Simulation summary

In2AlPAs2 in Cm was studied in r2SCAN+SOC, where its calculated band gap equals 1.08 eV.

Within HSE06, Ba2Cu2MnO2Se2 in I4/mmm, No. 139 is found to have a net spin moment of 0.56 μ_B/atom.

Within EAM (force field), Ta3Mo2Co in P4/mmm, No. 123 (remark: without LO-TO splitting) is found to have a highest-frequency Γ mode without LO–TO splitting of 209 cm-1.

Within PET-OMat-S (machine-learned potential), Ru3Ni in P-6m2, No. 187 is found to have a lowest zone-center optical phonon frequency (negative if imaginary) of 129.8 cm-1.

Within LDA, Ba4SrAu2S2O6 in C2/m, No. 12 (remark: doubtful: it includes the strain energy of another functional's geometry) is found to have a ΔE_mix vs. I4/mmm Ba4SrAu2O8 and I4/mmm Ba4SrAu2S8 of 84.63 meV atom⁻¹.

ordered AgInSe0.5S0.5Te in C2, No. 5 was studied in PBEsol, where its polycrystalline transverse sound velocity equals 1.555 km/s and its Debye temperature from elastic constants equals 169.7 K.

CaYIr2Ga in Imm2, No. 44 (+1.5% shear strain between [001] and [100]) was studied in HISS, where its calculated band gap equals 0.00 eV.

Within HSE06+D3(BJ), Bi2Se2Te in Immm, No. 71 is found to have a calculated band gap of 0.46 eV. Measurements on Bi2Se2Te (alloy, R-3m) find a band gap of 0.25 eV (ARPES at 10-80 K).

Within DD-r2SCANH, Ag2CdZrO4 in I-4, No. 82 is found to have a calculated band gap of 2.40 eV.

Ca3Al4Ga2 in P-62m was studied in r2SCAN, where its room-temperature resistivity equals 31.7 μΩ·cm.

HfSeTe in P3m1, No. 156 was studied in r2SCAN+D3(BJ)-ATM+SOC, where its average volume per atom equals 28.1 A^3/atom.

K2SnHfSe4 in P2/m, No. 10 was studied in HSE06, where its calculated band gap equals 0.62 eV.

NbAg5 in P4/mmm, No. 123 was studied in vdW-DF3-opt1, where its calculated band gap equals 0.00 eV.

W2AuPd3 in Pmm2, No. 25 (+2.4% uniaxial strain along [001], other dimensions held) was studied in r2SCAN (remark: without LO-TO splitting), where its highest-frequency Γ mode without LO–TO splitting equals 202 cm-1.

Pd3Pt5Ag in Imm2, No. 44 was studied in HSE12s, where its calculated band gap equals 0.00 eV.

In2BiSe in R-3m, No. 166 was studied in r2SCAN, where its E_form equals -0.23 eV per atom.

Within HSE06, PtAuAgZn in P4mm is found to have an elastic tensor component C13 of 121.3 GPa, an elastic tensor component C33 of 162.8 GPa, an elastic tensor component C44 of 55.57 GPa, a Hill-averaged Poisson ratio of 0.355, a longitudinal wave velocity of the polycrystalline aggregate of 3.660 km/s and a polycrystalline transverse sound velocity of 1.733 km/s.

V6WO12 in R-3, No. 148 (on the lattice of In6WO12) was studied in PBEsol+DMFT, where its calculated band gap equals 1.32 eV.

Within PET-OMAD-S (machine-learned potential), PtZnIn in F-43m, No. 216 is found to have a lowest zone-center optical phonon frequency (negative if imaginary) of 135.2 cm-1.

Within HISS, Ge3Ga3Sb3SeS2 in P31m, No. 157 (-1% uniaxial strain along [11-20]) is found to have a calculated band gap of 1.00 eV.

Within r2SCAN+SOC, Nb2Mn in I4/mcm, No. 140 is found to have a density of states within about 0.2 eV of the Fermi energy of 1.038 states/eV per atom, a max. atomic spin moment m_s of 2.247 μ_B and a largest orbital moment magnitude on any atom of 0.011 μ_B.

Within HSE12s, SnZrF6 in R-3, No. 148 is found to have a calculated smallest valence-to-conduction band gap at the same k-point of 5.646 eV.

ordered Ga0.25Al0.75N in Amm2, No. 38 (-1.5% biaxial strain in the (001) plane) was studied in PET-OMAD-S (machine-learned potential), where its average volume per atom equals 10.6 A^3/atom.

Within rev-vdW-DF2, CaThI4Br2 in C2, No. 5 is found to have a conduction-band effective mass of 1.38 m0.